At the GFN1-xTB (tight binding) level, Ge3C (R-3m) shows a bulk elastic modulus of 97 GPa.
According to WC, Ga2MnBaGe (P4/mmm) has a bulk elastic modulus of 81 GPa.
At the DFT (PBEsol) level, RbCs3Fr2H6 (Cm) shows a bulk elastic modulus of 10 GPa.
At the HISS level, InMg2Sr (F-43m) shows a bulk elastic modulus of 33 GPa.
At the MACE-MPA-0 (machine-learned potential) level, RhV (Cmcm) shows a bulk elastic modulus of 199 GPa.
At the DFT (PBEsol) level, Sr2OTe (P4/nmm) shows a bulk elastic modulus of 47 GPa.
According to MACE-MPA-0 (machine-learned potential), LaInSeS (Pm) has a bulk elastic modulus of 43 GPa.
According to SevenNet-l3i5 (machine-learned potential), ZrNaRb2OF5 (I4mm) has a bulk elastic modulus of 35 GPa.
At the rVV10 level, Sn2Ge2Se2STe (Pm) shows a bulk elastic modulus of 27 GPa.
According to DFT (PBEsol), ZrBi2SrO6 (R-3) has a bulk elastic modulus of 76 GPa.
According to HSEsol, In5CuY (P4/mmm) has a bulk elastic modulus of 68 GPa.
According to HSEsol, EuLaPo2 (P4/mmm) has a bulk elastic modulus of 46 GPa.
At the r2SCAN meta-GGA level, CrB-type TaB shows a bulk elastic modulus of 300 GPa. In the lab, it shows a bulk modulus of 302 GPa (compression measurement).
At the PET-OMAD-S (machine-learned potential) level, ScRbSe2 (P-3m1) shows a bulk elastic modulus of 41 GPa.
At the DFT (PBEsol) level, SnZn2CdSr (Imm2) shows a bulk elastic modulus of 51 GPa.
According to DFT-LDA, Sr2NF (R-3m) has a bulk elastic modulus of 70 GPa.